Simulation summary

DFT-HSE06 run on Co2AuCuSn4 (P-3m1) finished: density of states within about 0.2 eV of the Fermi level = 0.429 states/eV per atom
rVV10 run on TiTaSTe3 (P3m1), fixed ZrTaSTe3 cell finished: density of states within about 0.2 eV of the Fermi level = 0.727 states/eV per atom
DFT (LDA) run on IrPb (P63/mmc) finished: density of states within about 0.2 eV of the Fermi level = 0.514 states/eV per atom, mean Fermi velocity = 5.835 10⁵ m/s
DFT-PBEsol run on SrCaPt4Sb4 (P4mm), biaxially strained by +4.5% in the (001) plane (remark: doubtful) finished: density of states within about 0.2 eV of the Fermi level = 0.525 states/eV per atom, energy relative to the unstrained cell = 22.61 meV/atom
DFT-r2SCAN run on La4Zn2Mg (R-3m) finished: density of states within about 0.2 eV of the Fermi level = 1.077 states/eV per atom
r²SCAN+SOC run on Ga2As2Se3Te3 (P2/m) finished: density of states within about 0.2 eV of the Fermi level = 0.348 states/eV per atom
DFT-r2SCAN run on PdAu2In (P3m1), uniaxial strain ∥ [11-20]: -1.5% finished: density of states within about 0.2 eV of the Fermi level = 0.355 states/eV per atom, mean Fermi velocity = 7.662 10⁵ m/s, energy relative to the unstrained cell = -0.487 meV/atom, uniaxial stress, positive in tension = 0.194 GPa
TPSS run on Hf4AuCdC2 (P-6m2) finished: density of states within about 0.2 eV of the Fermi level = 0.545 states/eV per atom
BLYP run on K2BaIrO5 (Immm), under 4 GPa finished: density of states within about 0.2 eV of the Fermi level = 0.666 states/eV per atom
SOGGA11 run on Ta3PdPt2 (P4/mmm) finished: density of states within about 0.2 eV of the Fermi level = 0.657 states/eV per atom
DFT-HSE06 run on Ti2Co (I4/mmm), ε = +2.4% along [110], all other strain components zero finished: density of states within about 0.2 eV of the Fermi level = 0.542 states/eV per atom, spin polarisation near the Fermi level = 17.80 %, largest spin moment on one atom = 1.700 μB, energy relative to the unstrained cell = 6.180 meV/atom, uniaxial stress, positive in tension = 5.387 GPa
SCAN+rVV10 run on TiFePb (P6_3/mmc) (remark: not the ground state; doubtful) finished: density of states within about 0.2 eV of the Fermi level = 0.900 states/eV per atom, spin polarisation near the Fermi level = -30.49 %, largest spin moment on one atom = 2.480 μB
DFT (LDA) run on PbGe3 (I-42d) finished: density of states within about 0.2 eV of the Fermi level = 0.098 states/eV per atom
HSEsol run on NiCuAl (Imma), at 3 GPa (remark: doubtful: the k-mesh, or the interpolation on it, may be too coarse) finished: density of states within about 0.2 eV of the Fermi level = 0.372 states/eV per atom
DFT-r2SCAN run on YV2Ru3 (P4/mmm), under 12 GPa (remark: doubtful: the average over energy may be far from the value at the Fermi level itself, and can even change the other way) finished: density of states within about 0.2 eV of the Fermi level = 0.784 states/eV per atom
optB86b-vdW run on BaIrPb (P4/nmm), at 2 GPa finished: density of states within about 0.2 eV of the Fermi level = 0.748 states/eV per atom
BEEF-vdW run on Ni4Al5 (P-1) finished: density of states within about 0.2 eV of the Fermi level = 0.332 states/eV per atom
DFT (LDA) run on L10 FeNi (P4/mmm) finished: density of states within about 0.2 eV of the Fermi level = 0.774 states/eV per atom, mean Fermi velocity = 3.843 10⁵ m/s, spin polarisation near the Fermi level = -1.21 %, largest spin moment on one atom = 2.279 μB, magnetocrystalline anisotropy (positive for an easy axis) = 0.069 meV/atom, magnetocrystalline anisotropy per volume (positive for an easy axis) = 1.074 MJ/m³ [measured: FeNi (L1_0, P4/mmm): magnetic anisotropy constant 1.3 MJ/m³ (298 K); FeNi (alloy, Fm-3m): ordered moment 2.6 μB (for Fe, neutron diffuse scattering)]
PBEsol+SOC run on Li5RhO4 (C2/m) finished: density of states within about 0.2 eV of the Fermi level = 0.479 states/eV per atom, largest spin moment on one atom = 1.248 μB, largest orbital moment on one atom, in size = 0.194 μB
DFT (LDA) run on AsSb5 (Cm), under biaxial strain of -2.4% in the (001) plane, other dimensions fixed finished: density of states within about 0.2 eV of the Fermi level = 0.147 states/eV per atom
DFT-HSE06 run on HfNi2Si2 (I4/mmm), uniaxial strain ∥ [110]: +1% finished: density of states within about 0.2 eV of the Fermi level = 0.318 states/eV per atom
DFT-PBEsol run on Nb2TaVGe2 (Immm), fixed Zr2TaVGe2 cell finished: density of states within about 0.2 eV of the Fermi level = 0.673 states/eV per atom, shear modulus (Hill average) = 56.94 GPa, Young's modulus (Hill average) = 149.5 GPa, Poisson's ratio (Hill average) = 0.312, longitudinal speed of sound in a polycrystal = 4.806 km/s, transverse speed of sound in a polycrystal = 2.510 km/s
DFT-HSE06 run on TiZrVTe6 (Cm), biaxially strained by -0.8% in the (001) plane finished: density of states within about 0.2 eV of the Fermi level = 0.192 states/eV per atom, spin polarisation near the Fermi level = 13.29 %, largest spin moment on one atom = 1.971 μB
HSE06+D3(BJ) run on 1T-titanium ditelluride, uniaxial strain ∥ [11-20]: +0.5% finished: density of states within about 0.2 eV of the Fermi level = 0.309 states/eV per atom, mean Fermi velocity = 5.530 10⁵ m/s, energy relative to the unstrained cell = 0.141 meV/atom, uniaxial stress, positive in tension = 0.404 GPa